Calculated properties

Ba2ZrPbO6 [Fm-3m], -1% biaxial strain in the (001) plane by PBE+rVV10L (remark: doubtful) -> hole mass (harmonic mean over directions) 1.227 m_e
CuInSSe [Pmm2, orthorhombic], [100] axis strained by -2.25%, remaining dimensions unchanged by PBEsol -> lowest optical phonon at the zone centre (negative if imaginary) 49.65 cm⁻¹
GeSi3O8 [C2/m], +1.6% biaxial strain in the (001) plane by PBEsol (remark: doubtful) -> energy relative to the unstrained cell 6.638 meV/atom
IrCoGe$_2$ [P2$_1$, monoclinic] by MACE-MPA-0 (machine-learned potential) -> bulk modulus 123 GPa
Ag$_3$CuS$_2$ [Ibam, orthorhombic] by PBE+D3(BJ) (remark: doubtful: it includes the strain energy of another functional's geometry) -> energy of formation 0.0 eV/atom
HfZrN2 [P-6m2], +3.6% uniaxial strain along [0001], other dimensions held by PET-MAD-S 1.6 (machine-learned potential) (remark: without LO-TO splitting) -> top optical phonon 590 cm-1
Sc$_2$ZrN$_2$S$_2$ [P$\bar{6}$m2, hexagonal], lattice fixed to that of Lu$_2$ZrN$_2$S$_2$ by HSE06 -> computed band gap 1.4 eV
MgCdZnS$_3$ [P3m1, trigonal] by HSE06@PBE -> computed smallest direct gap 2.646 eV
K$_2$PdC$_2$ [P$\bar{3}$m1, trigonal] by PBE -> shear modulus (Hill average) 15.28 GPa, Young's modulus (Hill average) 39.95 GPa, elastic constant C11 37.17 GPa, elastic constant C12 16.19 GPa, elastic constant C13 10.47 GPa
Si$_5$Ge$_4$Sn [R3m, rhombohedral] by GFN1-xTB (tight binding) (remark: doubtful: the gap is so narrow that the bands may be crossed or inverted) -> computed smallest direct gap 0.372 eV
LaCo$_2$Ge$_2$ [I4/mmm, tetragonal], pressurized to 8 GPa by LDA -> lattice constant a 3.903 Å, lattice constant c 10.01 Å, density 8.758 g/cm³, mean distance to the nearest neighbour 2.434 Å, mean distance from the Co site to its 4 nearest neighbours 2.276 Å; vs experiment: LaCo2Ge2 (I4/mmm) at ambient pressure: a = 4.11, c = 10.26 Å (powder X-ray diffraction)
Ca2SrP2O8 [R-3m], +1.2% uniaxial strain along [0001] by r2SCAN -> volume 12 Å³/atom
Zn$_2$Si$_2$S$_3$Te$_3$ [C2/m, monoclinic], under +1.5% shear between [001] and [010] by PBE -> density of states within about 0.2 eV of the Fermi level 0.284 states/eV per atom, energy relative to the unstrained cell 0.289 meV/atom, shear stress 0.249 GPa
YScTa$_2$O$_8$ [P2, monoclinic], +1.6% biaxial strain parallel to (001) by PBEsol (remark: doubtful) -> mean electron mass 2.00 m_e
HfMo$_2$TiO$_8$ [P2/m, monoclinic], uniaxially strained by +1% along [001] by HSE06 -> largest spin moment on one atom 1.073 μB
CuSnO$_2$ [P4mm, tetragonal] by PBE+D3(BJ) -> energy of formation -0.8 eV/atom